| Crystal | Symmetry | Case | Method | Remark | Result | measured |
|---|---|---|---|---|---|---|
| In2CO | P3m1 | - | GGA-PBEsol | - | N(E) within ~0.2 eV of E$_F$ 0.198 states/eV per atom; average electron speed at the Fermi level 4.048 10⁵ m/s | - |
| cubic BaCl2 | Fm-3m | +0.75% uniaxial strain along [001] | GGA-PBE | doubtful | harmonic average of the effective mass of holes over crystal directions 1.259 m_e | - |
| ZnCuRh4O8 | F-43m | -3.6% biaxial strain in the (111) plane | GGA-PBEsol | - | N(E) within ~0.4 eV of E$_F$ 0.392 states/eV per atom | - |
| TlMnNi$_2$ | Fm-3m | - | GGA-PBE | - | bulk modulus 126 GPa | - |
| Mn$_2$ZnSe$_4$ | Fd-3m | +2.4% biaxial strain in the (001) plane | MACE-MPA-0 (machine-learned potential) | - | E$_{strained}$ − E$_{unstrained}$ 3.933 meV per atom; average in-plane stress (σ$_{xx}$ + σ$_{yy}$)/2 (tensile > 0) 1.185 GPa | - |
| TaVMo2O11 | R3m | - | PET-OMat-S+D3(BJ) (machine-learned potential) | - | mean atomic volume 15.1 Å³/atom | - |
| ZnSiN$_2$ (zinc silicon nitride) | P3m1 | - | RPBE | - | effective mass of electrons 0.23 m_e | - |
| GaInPSb | Pmm2 | -1.6% biaxial strain in the (010) plane | GGA-PBEsol | - | E$_{strained}$ − E$_{unstrained}$ 5.109 meV per atom; average in-plane stress (σ$_{xx}$ + σ$_{yy}$)/2 (tensile > 0) -1.866 GPa | - |
| BaPbRu2O6 | I-42m | - | SevenNet-l3i5 (machine-learned potential) | - | mean atomic volume 13.1 Å³/atom | - |
| NbTaN$_2$ | C2/m | +3% shear strain between [001] and [010] | r2SCAN meta-GGA | - | N(E) within ~0.2 eV of E$_F$ 0.302 states/eV per atom; E$_{strained}$ − E$_{unstrained}$ 4.841 meV per atom; shear component of the stress tensor 4.751 GPa | - |
| SnGe2SiO8 | P2 | - | DFT-LDA | - | effective mass of electrons 0.23 m_e | - |
| Sr2ZrNbO6 | I4/m | - | CHGNet 0.3.0 (machine-learned potential) | - | mean atomic volume 14.0 Å³/atom | - |
| CaSnO$_3$ (calcium tin oxide) | R-3 | - | TPSS | doubtful: it includes the strain energy of another functional's geometry | formation enthalpy -2.39 eV per atom | - |
| MoWNb$_2$S$_8$ | P3m1 | +3% biaxial strain in the (0001) plane | GGA-PBEsol | doubtful | N(E) within ~0.4 eV of E$_F$ 0.369 states/eV per atom | - |
| hollandite-type Ru$_4$KO$_8$ | - | +0.5% uniaxial strain along [001] | GGA-PBEsol | - | N(E) within ~0.4 eV of E$_F$ 0.692 states/eV per atom | - |
| ordered K0.5Li0.5HS | P-4m2, #115 | pressurized to 8 GPa | GGA-PBEsol | - | a 5.051 Å; c-axis lattice parameter 3.377 Å; density ρ 2.162 g/cm^3; ⟨d$_{NN}$⟩ 1.787 Å; minimum distance from K to its nearest neighbors 2.648 Å; largest K–ligand distance in the first coordination shell 2.806 Å | - |
| AlIn$_2$Sb$_3$ | C222$_1$ | on the lattice of Ga2AlSb3 | r2SCAN meta-GGA | - | Hill shear modulus 24.81 GPa; aggregate Young's modulus Y (VRH) 67.38 GPa; VRH Poisson's ratio 0.358; speed of sound (longitudinal, polycrystalline) 4.349 km s⁻¹; polycrystalline transverse sound velocity 2.047 km s⁻¹ | - |
| PbO (lead monoxide) | - | two-dimensional (2D) nanosheet | GGA-PBE | - | ⟨d$_{NN}$⟩ 2.344 Å; geometric thickness (center to center of the outermost atoms) 2.397 Å | - |
| CaCuP | P63/mmc | - | DFT-LDA | doubtful | N(E) within ~0.2 eV of E$_F$ 0.101 states/eV per atom | - |
| Si$_2$P$_2$O | Cmc2$_1$ | - | GGA-PBE | - | effective mass of electrons 0.46 m_e | - |
| Ti$_3$SeS$_2$ | Cm | - | CHGNet 0.3.0 (machine-learned potential) | - | mean atomic volume 15.8 Å³/atom | - |
| Ru2NiCu | R3m | on the lattice of Co2NiCu | GGA-PBEsol | - | theoretical energy band gap 0.00 eV | - |
| Cu$_3$Ni | R-3m | -0.5% biaxial strain in the (0001) plane | DFT-LDA | - | N(E) within ~0.2 eV of E$_F$ 0.529 states/eV per atom; average electron speed at the Fermi level 5.347 10⁵ m/s; E$_{strained}$ − E$_{unstrained}$ 0.626 meV per atom; average in-plane stress (σ$_{xx}$ + σ$_{yy}$)/2 (tensile > 0) -2.220 GPa | - |
| Pb$_3$Si$_5$ | C222 | - | PET-MAD-S 1.6 (machine-learned potential) | - | mean atomic volume 22.1 Å³/atom | - |
| ordered In0.5Ga0.25Al0.25P | Cm, #8 | -3% isotropic strain within the (001) plane | GGA-PBEsol | - | E$_{strained}$ − E$_{unstrained}$ 17.12 meV per atom; average in-plane stress (σ$_{xx}$ + σ$_{yy}$)/2 (tensile > 0) -4.122 GPa | - |
| Nb$_5$TaAs$_6$ | P-6m2 | - | GGA-PBEsol | - | mean atomic volume 17.1 Å³/atom | - |
| TiSi (titanium monosilicide) | F-43m | at 12 GPa | GGA-PBE | without LO-TO splitting | highest optical phonon frequency at Γ 388 cm⁻¹ | - |
| Ge$_2$SiN$_4$ | Cc | - | GLLB-SC | - | theoretical energy band gap 3.86 eV | - |
| Li4TeO5 | P-1 | -3% biaxial strain in the (010) plane | GGA-PBEsol | - | mean atomic volume 8.8 Å³/atom | unstrained Li4TeO5 (P-1): volume = 9.12 Å³/atom (diffraction) |
| Au$_2$Gd | P6/mmm | at 3 GPa | GGA-PBEsol | - | net spin moment 2.38 μB/atom | - |
| PbCuCoCr | F-43m | - | GGA-PBE | doubtful | N(E) within ~0.2 eV of E$_F$ 1.254 states/eV per atom; average electron speed at the Fermi level 2.205 10⁵ m/s; spin polarisation of the electronic states near the Fermi level 55.26 %; maximum local spin moment 2.998 μB | - |
| MoW$_2$GeSi$_5$ | Cm | - | r2SCAN meta-GGA | - | formation enthalpy -0.27 eV per atom | - |